PBEsol run on Li2Pt2La4In7Mg (P1), ε_biax = -0.5% in the (001) plane finished: atomic volume = 23.2 Å3/atom
HSE06 run on C3H9Br2IS (C2/c) finished: E_f = -0.27 eV atom⁻¹
r2SCAN run on Ni3Sb2 (Ibam) finished: atomic volume = 15.7 Å3/atom
HSE12+SOC run on Ag3Pt (I4/mmm) finished: density of states within about 0.2 eV of the Fermi energy = 0.226 states/eV per atom, mean Fermi speed = 11.52 10⁵ m/s
HSE06 run on FeRh4La2Sb3 (P-4m2) finished: density of states within about 0.2 eV of the Fermi energy = 0.348 states/eV per atom, spin polarization near the Fermi level = -29.43 %, highest spin moment of any atom = 3.476 μB
LAK run on CrNb4 (I4/m) finished: density of states within about 0.2 eV of the Fermi energy = 1.207 states/eV per atom
HSE06 run on LiZrPdIn (P-43m) finished: density of states within about 0.4 eV of the Fermi energy = 0.214 states/eV per atom
BEEF-vdW run on Li5Cd (P-62m) finished: theoretical energy band gap = 0.00 eV
SOGGA run on Al4C2SSe (I-4) finished: K0 = 113 GPa
LDA run on carbon dioxide phase I, at 2 GPa finished: atomic volume = 11.3 Å3/atom [measured: CO2 (Pa-3) at ambient pressure: volume 14.82 Å³/atom (150 K, diffraction)]
MS0 run on CsCl-type thallium(I) bromide (Pm-3m) finished: orientationally averaged effective hole mass (harmonic average) = 0.429 m_e [measured: hole mass 0.7 m_e (cubic, polaron)]
vdW-DF-cx run on AlMo4W2Ti (R-3m), R-3m ordered phase, 50% dissimilar pairs finished: density of states within about 0.4 eV of the Fermi energy = 0.900 states/eV per atom